Simulation summary

In3GaAlP5 [Cm], at 4 GPa / GGA-PBEsol (remark: without LO-TO splitting) / top zone-centre optical mode 449 1/cm
tetragonal HfAg2Au [#139] / WC (remark: without LO-TO splitting) / top zone-centre optical mode 180 1/cm
tetragonal lithium peroxide [#136], under uniaxial strain of +1.6% in the [100] direction, other dimensions fixed / HSE (remark: without LO-TO splitting) / top zone-centre optical mode 938 1/cm; vs experiment: unstrained LiO (P63/mmc): highest zone-centre phonon = 790 cm⁻¹ (powder, Raman)
orthorhombic Al3B2As5 [#44] / GGA-PBEsol (remark: without LO-TO splitting) / top zone-centre optical mode 595 1/cm
C54 TiSi2 [Fddd], +2.4% uniaxial strain along [100] / HSE (remark: without LO-TO splitting) / top zone-centre optical mode 446 1/cm
chalcopyrite copper aluminum sulfide [#122], [001] axis strained uniaxially by +1% / r²SCAN (remark: without LO-TO splitting) / top zone-centre optical mode 441 1/cm; vs experiment: unstrained CuAlS2 (I-42d): highest zone-centre phonon = 446 cm⁻¹ (single crystal, 300 K, Raman scattering)
tetragonal Sc3Ru2Tl [#123] / PET-OMAD-S (machine-learned potential) (remark: without LO-TO splitting) / top zone-centre optical mode 319 1/cm
B3PSb2 [P3m1] / r²SCAN (remark: without LO-TO splitting) / top zone-centre optical mode 748 1/cm
cubic ScCu4Ga [#216] / GGA-PBEsol (remark: without LO-TO splitting) / top zone-centre optical mode 350 1/cm
monoclinic sulphur trioxide [#14], +2.25% biaxial strain parallel to (001), zero out-of-plane strain / SevenNet-l3i5+D3(BJ) (machine-learned potential) (remark: without LO-TO splitting) / top zone-centre optical mode 1429 1/cm
monoclinic Ba2HgO2Br2 [#12] / GGA-PBEsol (remark: without LO-TO splitting) / top zone-centre optical mode 580 1/cm
rhombohedral potassium lanthanum sulfide [#166], [1-100] axis strained uniaxially by -3% / GGA-PBEsol (remark: without LO-TO splitting) / top zone-centre optical mode 244 1/cm